Computed values

According to HSE06+D3, tin telluride (Sn5Te6) (R-3m) has a density of 6.85 g/cm^3 and an E_compound − E_competing phases of 3 meV atom⁻¹.
According to r2SCANh, KMgBO3 (P2_13) has a cell volume per atom of 13.1 Å3/atom. In experiments on it, the volume is 13.30 Å³/atom (295 K, diffraction).